Simulation summary

PET-OMat-S (machine-learned potential) predicts that HgGa<sub>4</sub>P<sub>4</sub>Te (space group R3m, no. 160) has a bulk modulus K of 63 GPa.
AM05 gives KSePS (space group Cc) an effective mass of electrons of 1.23 m₀.
PBEsol gives TaZr<sub>3</sub>Ga<sub>2</sub> (space group Fmm2, no. 42) a lowest q = 0 optical phonon frequency ν<sub>opt</sub> (minus sign if imaginary) of 63.02 cm-1, a λ<sub>e</sub>-ph of 0.461 and an electron mean free path at room temperature of 3.920 nm.
vdW-DF-cx gives Ta<sub>3</sub>Ru (space group Immm, no. 71) a volume per atom of 16.6 Å³/atom.
r2SCAN predicts that NbV<sub>2</sub>Si<sub>6</sub> (space group C222, no. 21) has a λ<sub>e</sub>-ph of 0.360 and an electron mean free path at room temperature of 5.513 nm.
r2SCAN gives K2GeF6 (space group Fm-3m) a volume per atom of 15.0 Å³/atom. As measured, K2GeF6 (P-3m1) has a volume of 14.13 Å³/atom (diffraction).
PET-OMAD-S (machine-learned potential) predicts that Y<sub>2</sub>ZnSb (space group Amm2, no. 38) has a Voigt–Reuss–Hill shear modulus of 36.54 GPa, an isotropic Young's modulus in the Voigt–Reuss–Hill (VRH) scheme of 91.86 GPa, a Poisson's ratio (Hill) of 0.257, a longitudinal acoustic velocity (polycrystalline average) of 4.256 km s⁻¹, an aggregate shear-wave velocity V<sub>S</sub> of 2.434 km s⁻¹ and a θ<sub>D</sub> from the mean sound velocity of 277.0 K.
PBEsol gives TiNiAl<sub>2</sub> (space group P4/mmm, no. 123) a ρ<sub>ph</sub>(300 K) in the ab plane of 13.75 μΩ·cm, a phonon-induced electrical resistivity in the c direction at room temperature of 15.08 μΩ·cm, a λ<sub>e</sub>-ph of 0.220 and an electron mean free path at room temperature of 9.953 nm.